First-principles data

crystal	symmetry	case	method	remark	calculated E_g [eV]	observed
cubic LiNbPtZn	No. 216	-	revM11	-	5.26	-
tetragonal BeCdGe2As4	No. 121	-	HSE06	-	0.21	-
cubic Nb2CrMn	No. 225	-	SCAN	-	0.00	-
ScAl3N4	P3m1	-2% biaxial strain in the (0001) plane	HSE06	-	4.13	-
Ba2AlO3Cl	P4/nmm	-	sX-LDA	-	4.43	-
tetragonal SrCuSi	No. 129	-	HSE06	-	0.00	-
monoclinic ZnSn2	No. 12	-	MS-PBEl	-	0.00	-
tetragonal ScVO4	No. 141	on the lattice of DyVO4	optB86b-vdW+U	-	2.80	unstrained ScVO4 (I41/amd): optical gap = 3.49 eV (77 K, lowest band of the luminescence excitation spectrum)
AlB2-type TiB2	P6/mmm	-1.2% biaxial strain in the (10-10) plane	LDA	-	0.00	unstrained TiB2 (P6/mmm): band gap = 0 eV (a metal, no gap)
orthorhombic Pb2Nb2O7	No. 36	-	r2SCAN+rVV10	-	2.85	-
rhombohedral Ti2In2N	No. 166	-	HSE06	-	0.00	-
VMoAs2	P-3m1	on the lattice of VMoP2	HSE06	-	0.00	-
tetragonal WNi	No. 123	-	LDA	-	0.00	-
La5YAu4Ga2	I4mm	-	HSE06	-	0.00	-
monoclinic In2TaNbO8	No. 3	-	r2SCAN	-	3.93	-
BiTeF	P3m1	+1.6% uniaxial strain along [11-20], other dimensions held	HSE06+D3	doubtful: a control may not isolate what it is meant to, or may not be quite as described	1.65	-
orthorhombic YGe3	No. 63	-1% uniaxial strain along [010]	r2SCAN+D3(BJ)-ATM	-	0.00	-
monoclinic Pt2Cu2AsPS4	No. 8	-	HSE06	doubtful	0.70	-
monoclinic Ir2Cu2Pd	No. 12	-	LAK	-	0.00	-
orthorhombic NbNi2	No. 71	+3.6% biaxial strain in the (001) plane	LDA+SOC	-	0.00	-
monoclinic MgTiF6	No. 12	-	mBEEF	doubtful	5.22	-
cubic NiCuGaAl	No. 216	-	PBEsol+DMFT	-	0.00	-
monoclinic Na2Ti2O5	No. 12	-	LDA+U	-	3.33	-
MgSe	P42/mnm	at 1.5 GPa	MGGAC	-	4.35	MgSe (zinc blende, F-43m) at ambient pressure: band gap = 4.05 eV (300 K)